First-principles data

PBEsol predicts that the (11-20) surface of GePb3C3Sn (P3m1, trigonal) (9.9 Å film) has a mean NN distance of 2.274 Å, a z_max − z_min of the slab's atomic positions of 9.473 Å and a smallest interatomic separation of 2.075 Å.
PBE+D3(BJ) predicts that an ultrathin sheet of 2H-SnS2 (1 layer) has an energy of cleavage of 0.32 J m-2.
PBE gives CuGaW2O8 (P2) (remark: doubtful: it includes the strain energy of another functional's geometry) an E_f of -1.86 eV per atom.
LDA gives a sheet of α-SnO (P4/nmm) (3 layers) an E_vac − E_VBM of 4.34 eV. In experiments on SnO (P4/nmm), the ionisation energy is 4.65 eV (film, p-type, measured in air, photoelectron spectroscopy in air).
SevenNet-l3i5 (machine-learned potential) gives the (100) surface of alpha-MoSi2 (I4/mmm) (4.8 Å film) a surface energy of 2.18 J m-2.
PBE gives MgCdZnTe3 (P6_3mc, hexagonal) a directional harmonic mean hole mass ⟨1/mh*⟩⁻¹ of 0.277 m_0.
PBE predicts that a neutral vacant Si site (Va_Si) (next to 2 Si and 2 Sn) in ordered Sn0.25Si0.75 (P-4m2, tetragonal) (32-atom cell) (remark: doubtful) has a total spin moment per cell of 0.485 μB and a highest spin moment of any atom of 0.045 μB.
PET-MAD-S 1.6 (machine-learned potential) gives a neutral vacant Mo site (Va_Mo) in TiMoS2Se2 (P3m1, trigonal) (24-atom cell, from the pure elements) (remark: doubtful: it includes the strain energy of another functional's geometry) a formation energy E_f of 5.20 eV.
PBE+D3(BJ) gives HfSe2 (P-3m1, trigonal) (under -1.5% of biaxial strain in the (0001) plane) a unit-cell edge length a of 3.660 Å and a lattice parameter c of 6.114 Å. In the lab, unstrained HfSe2 (octahedral coordination, P-3m1) shows a = 3.748, c = 6.159 Å.
PBE gives the (010) surface of HfZrSi2 (P21/m) (7.6 Å film) a surface energy of 1.81 J m-2.
PET-OMat-S+D3(BJ) (machine-learned potential) gives the (11-20) surface of ZnLa2P2Te (P-6m2) (9.2 Å film) a surface energy of 0.73 J m-2.
PBE0@PBE predicts that the (11-20) surface of Cd2PI (P3m1, trigonal) (8.7 Å film) has an E_vac − E_VBM of 6.09 eV.
PBEsol+D3(BJ) gives an ultrathin sheet of CdI2-type MgBr2 (1 layer) a CBM depth below vacuum of 1.91 eV.
PBE gives InTaO2S2 (Cmmm, orthorhombic) (remark: doubtful) a density of electronic states g(E) within roughly 0.2 eV on either side of the Fermi level of 0.169 states/eV per atom.
AM05 gives LaScBiAlO6 (R3, rhombohedral) a volume of 13.1 Å^3/atom.
HSE06@PBE gives an ultrathin sheet of beta-GaSe (P6_3/mmc, hexagonal) (3 layers) a calculated energy gap of 1.99 eV. Experiment gives GaSe (P63/mmc) a band gap of 3.5 eV (film, doped, 1 layer, 77 K, scanning tunnelling spectroscopy).
r2SCAN gives a neutral Se vacancy (site 1 of 2) in Cd6TeS3Se2 (Cm) (36-atom cell) an average outward breathing displacement of the defect's nearest neighbours of -0.316 Å and a greatest distance moved by any host atom of 0.690 Å.
PBEsol gives the (001) surface of FeB-type TiSi (Pnma) (5.0 Å film) a surface energy of 2.64 J m-2.
LDA gives a neutral B-on-Si antisite defect (B_Si) in Ti6BSi2 (P-62m, hexagonal) (27-atom cell, from the pure elements) (remark: doubtful: it includes the strain energy of another functional's geometry) a formation energy E_f of 2.08 eV.
r2SCAN gives Ge3Sb2Se2STe3 (Cm, monoclinic) a density of 5.404 g cm⁻³, a mean NN distance of 2.632 Å, a unit-cell edge length a of 13.13 Å, a lattice constant b of 5.928 Å, a lattice parameter c of 8.780 Å and a ∠(a, c) of the conventional cell of 111.5 deg.
LDA gives a neutral Ta-on-Nb antisite defect (Ta_Nb) in TaNbWC3 (I4mm, tetragonal) (30-atom cell) a density of electronic states g(E) within roughly 0.4 eV on either side of the Fermi level of 0.352 states/eV per atom.
PBE gives Au3NbSe2S2 (Cmm2, orthorhombic) an effective mass of electrons of 0.22 m_0.
HSE06@PBE gives the (11-20) surface of K4HgP2 (R-3m, rhombohedral) (8.4 Å film) a calculated energy gap of 0.95 eV.
r2SCAN predicts that TiCrV2O8 (C2/m, monoclinic) (remark: doubtful: it includes the strain energy of another functional's geometry) has a ΔH_mix relative to CrVO4 (Cmcm) and TiVO4 (Cmcm) of 8.165 meV per atom.